DFT results

| crystal | symmetry | expt. | theory | remark | calculated band gap [eV] |
|---|---|---|---|---|---|
| tetragonal SrCuAuGe₂ | I4̄m2, #119 | - | r²SCAN | - | 0.00 |
| Rb2AgPS4 | P-1 | band gap = 2.6 eV (298 K, diffuse reflectance) | HSE | - | 3.45 |
| tetragonal CsMg₄AsP₂ | P4/mmm, #123 | - | HSE | - | 1.85 |
| CrZr3S6 | R-3 | - | HSE | - | 0.00 |
| Ba6EuCl2F12 | P-6 | - | HSE | - | 3.31 |
| cubic Au₄Al | P2₁3, #198 | band gap = 0 eV (a metal, no gap) | r²SCAN | - | 0.00 |
| hexagonal LiGdSi | P6̄2m, #189 | - | r²SCAN | - | 0.00 |
| triclinic SrGe₂O₅ | P1̄, #2 | - | HSE | - | 4.34 |
| monoclinic Ca₆Te₅ | C2/m, #12 | - | HSE | - | 0.76 |
| monoclinic Hf₂Ta₄C₃P₃ | C2/c, #15 | - | r²SCAN | - | 0.00 |
| orthorhombic C₆H₇O₂P | Pna2₁, #33 | - | HSE | - | 5.03 |
| orthorhombic CsZnPdF₅ | Imma, #74 | - | r²SCAN | - | 1.08 |
| monoclinic Rb₂U₂O₇ | P2₁/c, #14 | - | HSE | - | 3.64 |
| rhombohedral K₂V₃MoF₁₂ | R3̄m, #166 | - | HSE | - | 0.00 |
| orthorhombic Ba₃CaBi₂O₉ | Immm, #71 | - | HSE | - | 1.88 |
| hexagonal Sr₂PdAuP₂ | P6̄m2, #187 | - | r²SCAN | - | 0.00 |
| tetragonal Cs₂NpBr₂Cl₄ | I4/mmm, #139 | - | HSE | - | 3.44 |
| monoclinic GeSbP | Pm, #6 | - | r2SCAN+rVV10 | - | 0.28 |
| orthorhombic CaGaO(BO₃) | Ccc2, #37 | - | GW (G0W0@r2SCAN) | - | 7.12 |
| RbPmMgBr6 | P-31c | - | HSE | 4f levels left out | 5.39 |
| tetragonal Rb₂SnCl₂F₂ | I4/mmm, #139 | - | HSE | - | 3.16 |
| monoclinic KTl₂PaS₄ | P2/m, #10 | - | HSE | - | 1.62 |
| monoclinic Hf₃Ni₂Si₄ | C2/m, #12 | - | HSE | - | 0.00 |
| rhombohedral VSiF₆ | R3̄, #148 | - | HSE | - | 5.02 |
| monoclinic NbON | C2/m, #12 | NbON (P21/c): optical gap = 2.1 eV (at an unstated temperature, on a film) | r²SCAN | - | 2.10 |
| tetragonal Ba₂CeO₄ | I4/mmm, #139 | - | HSE | - | 4.37 |
| rhombohedral InTe | R3̄m, #166 | InTe (tetragonal TlSe-type, I4/mcm): band gap = 0.4 eV (77 K, scanning tunnelling spectroscopy) | HSE | - | 0.96 |
| orthorhombic La₃Cu₃Al₈ | Immm, #71 | - | r²SCAN | - | 0.00 |
| Tl2NpGeS4 | P2/m | - | r2SCAN+rVV10 | - | 0.62 |
| rhombohedral CsBiS₂ | R3̄m, #166 | CsBiS2 (β, CsSbS2 type, P21/c): band gap = 1.43 eV | HSE | - | 1.96 |
| trigonal RbCdIrCl₆ | P312, #149 | - | r2SCAN+rVV10 | - | 2.62 |
| tetragonal MnPd₁₅Au₄ | P4/mmm, #123 | - | r²SCAN | - | 0.00 |